Computed values

CoSnBr6 (space group R-3) by DFT-r2SCAN => volume 27.6 Å³ per atom
Y3PSb2 (space group P-3m1), biaxial ε∥ = +1.5%, (0001) plane by AM05 => volume 26.7 Å³ per atom
HfSn2Se6 (space group R-3), biaxial ε∥ = +1%, (0001) plane by rev-vdW-DF2 => volume 26.3 Å³ per atom
PtSbS (space group P2_13), P = 4 GPa by DFT-PBEsol => volume 19.0 Å³ per atom
Ti3Co3NiPtAl2 (space group Cm), under uniaxial strain of -1.2% in the [010] direction by DFT-PBEsol => volume 12.8 Å³ per atom
NiCu6Ge (space group P-6m2) by MS1 => volume 11.5 Å³ per atom
Ta7Cr (space group R-3m) by SevenNet-l3i5 (machine-learned potential) => volume 17.6 Å³ per atom
Ca3ScPt4 (space group P4/mmm) by DFT-HSE06 => volume 20.3 Å³ per atom
Ni2AgCu5 (space group C2/m), biaxial ε∥ = -2%, (010) plane by EAM (force field) => volume 12.4 Å³ per atom
B2 TiPd by MACE-MPA-0 (machine-learned potential) => volume 16.2 Å³ per atom [experiment: volume 16.08 Å³/atom (diffraction)]
Fe3Si (space group Fm-3m) by PET-OMat-S (machine-learned potential) => volume 10.9 Å³ per atom [experiment: volume 11.34 Å³/atom (diffraction)]
IrSi (space group Pm-3m) by DFT-r2SCAN => volume 13.3 Å³ per atom [experiment: IrSi (Pnma): volume 13.99 Å³/atom (diffraction)]
L12-ordered CoPt3, parallel (FM) spin order by DFT-r2SCAN => volume 14.5 Å³ per atom [experiment: CoPt3 (Pm-3m): volume 14.06 Å³/atom (diffraction)]
Cs2CuRhF6 (space group Fm-3m) by WC => volume 14.9 Å³ per atom
BaSrAgBi (space group F-43m), -1% biaxial strain in the (111) plane by DFT (LDA) => volume 31.6 Å³ per atom
HfTiP (space group P-62m), +1% uniaxial strain along [11-20] by LAK => volume 16.4 Å³ per atom
Rb2CdPbTe4 (space group P4_2/mcm) by DFT-r2SCAN => volume 36.8 Å³ per atom
Fe2Te3O12 (space group P2_1/c) by DFT-HSE06 (remark: not the ground state) => volume 15.6 Å³ per atom
PdPtOCl2 (space group C2/c) by DFT-r2SCAN => volume 20.4 Å³ per atom
Pb2SnS3 (space group Pmmn), biaxial ε∥ = +0.5%, (001) plane by DFT (LDA) => volume 25.0 Å³ per atom
TiZn2Al5 (space group C2/m), biaxial ε∥ = +2%, (010) plane by DFT-PBEsol => volume 16.1 Å³ per atom
Ge2Si3C7 (space group Amm2) by rev-vdW-DF2 => volume 13.4 Å³ per atom
GeSb4Se7 (space group P-3m1), under uniaxial strain of +1% in the [1-100] direction by r2SCAN+rVV10 => volume 26.4 Å³ per atom
NaSrSnNbO6 (space group F-43m) by BEEF-vdW => volume 13.3 Å³ per atom